r2SCAN gives Si<sub>3</sub>Nb<sub>4</sub>N<sub>7</sub> [R-3m, #166] (pressurized to 6 GPa) a volume per atom of 9.6 Å^3/atom.
r2SCAN predicts that intermetallic BaZnCd<sub>6</sub> [P4/mmm, #123] has a volume per atom of 25.6 Å^3/atom.
r2SCAN+D3(BJ) predicts that PdNb<sub>2</sub>S<sub>6</sub> (palladium niobium sulfide) [C2/m, #12] (pressurized to 1.5 GPa) has a volume per atom of 18.6 Å^3/atom.
r2SCAN gives Cs<sub>2</sub>ZrBr<sub>5</sub>Cl [I4mm, #107] a volume per atom of 36.2 Å^3/atom.
When unstrained H8NC3Cl (P21/c) is measured, the volume is 9.42 Å³/atom (296 K, diffraction). r2SCAN predicts that H8NC3Cl [P21/c] (+1.2% uniaxial strain along [010]) has a volume per atom of 9.5 Å^3/atom.
PBEsol predicts that CsNaI2O6 [Pm] has a volume per atom of 18.2 Å^3/atom.
MACE-MPA-0 (machine-learned potential) predicts that intermetallic Ta<sub>3</sub>Mo<sub>5</sub> [Imm2, #44] has a volume per atom of 16.5 Å^3/atom.
SevenNet-0 (machine-learned potential) predicts that intermetallic Ni<sub>2</sub>AgCu<sub>2</sub>Al<sub>5</sub> [C2/m, #12] (+1.2% equibiaxial strain in (010)) has a volume per atom of 14.6 Å^3/atom.
r2SCAN gives Cs<sub>2</sub>Rh<sub>2</sub>NiS<sub>4</sub> (cesium rhodium nickel sulfide) [Cmme, #67] (-1.6% equibiaxial strain in (001)) a volume per atom of 24.8 Å^3/atom.
HSE06+D3 gives antimony oxybromide [P4/nmm, #129] a volume per atom of 20.2 Å^3/atom.
MACE-MPA-0 (machine-learned potential) gives Cu2Ga2S3Te [C2] a volume per atom of 21.3 Å^3/atom.
In the lab, C4H12Al2B12Cl12 (P21/c) at ambient pressure shows a volume of 15.47 Å³/atom (100 K, diffraction). rVV10 predicts that C4H12Al2B12Cl12 [P21/c] (at 2 GPa) has a volume per atom of 13.4 Å^3/atom.
r2SCAN predicts that SnZnS<sub>2</sub> (tin zinc sulfide) [P-3m1, #164] has a volume per atom of 20.4 Å^3/atom.
LDA gives ordered Sr<sub>0.5</sub>Ca<sub>0.5</sub>Te<sub>2</sub> [P4/nbm, #125] a volume per atom of 30.7 Å^3/atom.
PET-OMat-S (machine-learned potential) gives intermetallic BaIrPb [P4/nmm, #129] (pressurized to 4 GPa) a volume per atom of 27.6 Å^3/atom.
PET-OMat-S (machine-learned potential) gives CrPt [P4/mmm] a volume per atom of 13.5 Å^3/atom.
r2SCAN+D3(BJ) gives xenon [P6<sub>3</sub>/mmc, #194] (pressurized to 4 GPa) a volume per atom of 42.1 Å^3/atom.
r2SCAN gives intermetallic Ba<sub>2</sub>In<sub>7</sub>Sn [P-4m2, #115] (-0.5% [110] uniaxial strain) a volume per atom of 30.6 Å^3/atom.
PBEsol gives K2AgAuO2 [C2/m] a volume per atom of 25.7 Å^3/atom.
PBEsol predicts that D019 Ti<sub>3</sub>Sn (+1% equibiaxial strain in (0001)) has a volume per atom of 17.5 Å^3/atom.
In the lab, C4H6I2N2Zn (Cmcm) at ambient pressure shows a volume of 17.37 Å³/atom (220 K, diffraction). rVV10 gives C<sub>4</sub>H<sub>6</sub>I<sub>2</sub>N<sub>2</sub>Zn [Cmcm, #63] (pressurized to 2 GPa) a volume per atom of 14.7 Å^3/atom.
As measured, CdP2 (Pna21) at ambient pressure has a volume of 23.07 Å³/atom (diffraction). MACE-MPA-0 (machine-learned potential) predicts that cadmium diphosphide [Pna2<sub>1</sub>, #33] (pressurized to 2 GPa) has a volume per atom of 22.9 Å^3/atom.
PET-OMAD-S (machine-learned potential) predicts that Y3Ni2Ag3 [P-62m] has a volume per atom of 19.6 Å^3/atom.
SevenNet-l3i5 (machine-learned potential) predicts that intermetallic MnFeZn<sub>2</sub> [I4/mmm, #139] (pressurized to 3 GPa) has a volume per atom of 12.8 Å^3/atom.
TM gives intermetallic Ca<sub>2</sub>Ir<sub>4</sub>ZnGa<sub>3</sub> [P-4m2, #115] (remark: doubtful: the cell isn't fully relaxed) a volume per atom of 17.8 Å^3/atom.
PBEsol gives monoclinic Cu<sub>2</sub>SiS<sub>3</sub> [Cc, #9] (pressurized to 2.5 GPa) a volume per atom of 16.6 Å^3/atom.
PET-OMat-S (machine-learned potential) gives intermetallic Ti<sub>3</sub>Ru<sub>2</sub>Al [P4/mmm, #123] a volume per atom of 15.1 Å^3/atom.
PBEsol predicts that magnesium cyanamide [R-3m, #166] (-3% [0001] uniaxial strain) has a volume per atom of 10.8 Å^3/atom.
Experiment gives unstrained MgAl2O4 (Fd-3m) a volume of 9.87 Å³/atom (diffraction). r2SCAN+D3(BJ) predicts that magnesium aluminate spinel [Fd-3m, #227] (+1.5% [111] uniaxial strain) has a volume per atom of 9.4 Å^3/atom.
MACE-MPA-0 (machine-learned potential) predicts that BaLaNO [R3m, #160] has a volume per atom of 20.0 Å^3/atom.
PBEsol predicts that LaBi2O4Cl [P4/mmm] has a volume per atom of 17.4 Å^3/atom.
r2SCAN gives Pd5Ag2Te [I4mm] a volume per atom of 16.6 Å^3/atom.